| Crystal | Space group | Case | measured | Theory | Remark | Result |
|---|---|---|---|---|---|---|
| Ta4WCrZr2C8 | P-1 | (001) biaxial strain, ε = +3% | - | r²SCAN | - | computed Eg 0.00 eV |
| Pt2Co3W3 | Pmm2 | - | - | MACE-MPA-0 (machine-learned potential) | - | mean atomic volume 14.2 Å³ per atom |
| Sn3InZn4La4 | Pm | - | - | PET-OMat-S (machine-learned potential) | - | bulk modulus B0 54 GPa |
| Pt3V2S4Se6 | P3m1 | (0001) biaxial strain, ε = +1.5% | - | MS0 | doubtful: the cells may be in different spin or electronic states, so their differences needn't come from the stated change | near-Fermi-level density of states (DOS, window half-width ≈ 0.4 eV) 0.400 states/eV per atom; spin polarization P close to the Fermi level 66.92 % |
| strontium metaniobate (SrNb2O6) | P-31m | (0001) biaxial strain, ε = -1.6% | - | HSE | - | strain along the (0001) plane normal 1.634 % |
| HgBaKSb | P-43m | - | - | MS2 | doubtful: it includes the strain energy of another functional's geometry | ΔE vs. F-43m order 12.36 meV/atom |
| C6H5IN2 | P-1 | - | - | rVV10 | - | mean atomic volume 13.2 Å³ per atom |
| HgFe5 | Cmmm | - | - | HISS | doubtful | mean atomic volume 15.0 Å³ per atom |
| Cu4Hg2SnGeO8 | Amm2 | - | - | WC | - | computed Eg 0.00 eV |
| Co2RhZnC | P4/mmm | - | - | GGA-PBEsol | - | net spin moment 0.20 Bohr magnetons per atom |
| niobium (Nb) | Fd-3m | - | Nb (Im-3m): longitudinal speed of sound = 5068 m/s (293 K), transverse speed of sound = 2.1 km/s (polycrystal, 293 K); Nb (bcc, Im-3m): Debye temperature = 275 K (298 K) | SevenNet-l3i5 (machine-learned potential) | - | polycrystalline longitudinal sound velocity 5.410 km/s; transverse elastic wave velocity in the polycrystal 2.082 km/s; θD^el 263.1 K |
| CO2 | P42/mnm | at 0.5 GPa | CO2 (alpha-CO2 (cubic), Pa-3): highest zone-centre phonon = 2344 cm⁻¹ (film, 65 K, infrared transmission spectroscopy) | PET-OMAD-S+D3(BJ) (machine-learned potential) | without LO-TO splitting | maximum zone-center phonon frequency (no LO-TO splitting) 2344 1/cm |
| Pt5CuP | P4/mmm | +2.4% uniaxial strain along [100], other dimensions held | - | r²SCAN | - | nearest-neighbor distance averaged over all atoms 2.536 angstrom; minimum first-shell coordination distance d_min of Cu 2.772 angstrom; maximum distance from Cu to its first-shell neighbors 2.821 angstrom |
| MnSr2O3 | C2/c | - | - | PET-OMat-S (machine-learned potential) | not the ground state; without LO-TO splitting | maximum zone-center phonon frequency (no LO-TO splitting) 571 1/cm |
| BiCeTe | P4/nmm | (100) biaxial strain, ε = -4.5% | - | GGA-PBEsol | doubtful | near-Fermi-level density of states (DOS, window half-width ≈ 0.2 eV) 2.905 states/eV per atom |
| In3Mn2 | P4/m | cell parameters taken from Ti2In3 | - | r²SCAN | - | near-Fermi-level density of states (DOS, window half-width ≈ 0.2 eV) 0.555 states/eV per atom; spin polarization P close to the Fermi level -35.95 %; largest single-site spin moment (m_max) 4.125 Bohr magnetons |
| C6H6N2O4S | Cc | shear strain of +2.25% between the [001] and [010] directions | - | GLLB-SC | doubtful | average electron effective mass 7.59 m_e |
| Sn3V2Se10 | C2/m | - | - | r2SCAN+D3(BJ) | - | near-Fermi-level density of states (DOS, window half-width ≈ 0.4 eV) 0.390 states/eV per atom; spin polarization P close to the Fermi level 61.53 %; largest single-site spin moment (m_max) 1.365 Bohr magnetons |
| SnHfSe4 | C2/m | - | - | r2SCAN+D3(BJ) | - | mean atomic volume 26.2 Å³ per atom |
| TaMo3C2N2 | R-3m | - | - | r²SCAN | - | crystallographic density Dx 10.29 g/cc; nearest-neighbor distance averaged over all atoms 2.149 angstrom; cell parameter a 3.040 angstrom; cell parameter along the c axis 31.52 angstrom; avg. NN distance at the Mo site (6 neighbors) 2.193 angstrom |
| Ga2Al3P2As3 | Cm | - | - | GGA-PBEsol | - | formation enthalpy -0.43 eV per atom |
| cadmium hexafluorozirconate (CdZrF6) | R-3 | - | - | r²SCAN | - | formation enthalpy -3.45 eV per atom |
| Lu6TeO12 | R-3 | cell parameters taken from Bi6TeO12 | - | HSE | - | computed smallest valence-to-conduction band gap at the same k-point 4.081 eV |
| ordered GeS0.5Se1.5 | P-1 | - | - | r2SCAN+D3(BJ) | - | near-Fermi-level density of states (DOS, window half-width ≈ 0.4 eV) 0.276 states/eV per atom |